DFT results

Task: estimate the r2SCAN+rVV10 result for Mn6P2Se3 in R3m.
Answer: ρ 4.78 g/cc, energy relative to competing phases 100 meV atom⁻¹, cohesive energy per atom 3.94 eV/atom and electronic density of states at the Fermi level N(E_F) 0.06 per eV per atom

Q: What does r2SCAN+rVV10 give for Mn2O6Ti in Pm?
A: The ΔE_f is -2.47 eV/atom.

Task: estimate the DFT (PBE) result for AlB2-type B2Sc.
Answer: total magnetic moment per atom 0.00 Bohr magnetons per atom

Task: estimate the DFT (r2SCAN) result for AgCoF6Li in Pc.
Answer: ρ 4.45 g/cc and cohesive energy per atom 3.71 eV/atom

Task: estimate the LDA against the same mixture result for BrCsO4 in I41/amd (compare: mixture).
Answer: LDA decomposition energy (compound minus competing-phase mixture) 169 meV atom⁻¹

Task: estimate the DFT (r2SCAN) result for AlGd2Li in Fm-3m.
Answer: ΔE_f -0.22 eV/atom

Task: estimate the DFT (r2SCAN) result for Li4O12Pt5 in C2/c.
Answer: total magnetic moment per atom 0.00 Bohr magnetons per atom

Q: What does r2SCAN+D4 give for H5IO3 in C2?
A: The ρ is 2.46 g/cc and the energy relative to competing phases is 81 meV atom⁻¹.

Task: estimate the r2SCAN+rVV10 result for KOH·5H2O in Cmm2.
Answer: bulk modulus of elasticity 24 GPa, G 13 GPa and elastic modulus (E) 33 GPa

Task: estimate the DFT (r2SCAN) result for BaO3Ti in C2221.
Answer: ΔE_f -3.38 eV/atom
In experiments on BaO3Ti (P4mm), the formation enthalpy is -1660 kJ/mol (298 K, Barin's thermochemical tables).

Task: estimate the DFT (r2SCAN) result for CaIrSb in P-62m.
Answer: total magnetic moment per atom 0.00 Bohr magnetons per atom

Q: What does DFT (r2SCAN) give for LaCrOTe2 in Pnma?
A: The mean atomic volume is 23.2 Å³ per atom.

Q: What does DFT (r2SCAN) give for BaLiP7 in Ama2?
A: The ρ is 2.73 g/cc, the energy relative to competing phases is 39 meV atom⁻¹ and the cohesive energy per atom is 3.55 eV/atom.

Q: What does DFT (r2SCAN) give for As3Ba3TaTe in P6322 (NM calculation)?
A: The ΔE_f is -1.27 eV/atom.

Q: What does r2SCAN+U give for FeAlO3 in R-3?
A: The ρ is 4.63 g/cc and the energy relative to competing phases is 37 meV atom⁻¹.

Q: What does DFT (PBE) give for CsF2LuO in P4/mmm?
A: The mean atomic volume is 17.9 Å³ per atom.

Task: estimate the r2SCAN+U+rVV10 result for V2SBr4 in C2/c.
Answer: total magnetic moment per atom 0.00 Bohr magnetons per atom

Task: estimate the r2SCAN+U result for FeLa2MgO6 in P21/c.
Answer: total magnetic moment per atom 0.00 Bohr magnetons per atom

Q: What does DFT (PBE) give for Ti3InB4 in P-6m2?
A: The total magnetic moment per atom is 0.00 Bohr magnetons per atom.

Task: estimate the DFT (r2SCAN) result for B2LiO6U in R-3.
Answer: ρ 5.59 g/cc, energy relative to competing phases 64 meV atom⁻¹ and cohesive energy per atom 6.50 eV/atom

Q: What does DFT (r2SCAN) give for AgCuSe in Cmcm?
A: The total magnetic moment per atom is 0.00 Bohr magnetons per atom.

Q: What does DFT (PBEsol) give for Cl4PtRb2 in P4/mmm (compare: mixture)?
A: The band gap calculated with the PBEsol functional is 1.98 eV.

Q: What does rev-vdW-DF2 give for AuClF in I-42d?
A: The ΔE_f is -0.61 eV/atom.

Task: estimate the r2SCAN+D4 result for C5H7S2Cl in P21/m.
Answer: total magnetic moment per atom 0.00 Bohr magnetons per atom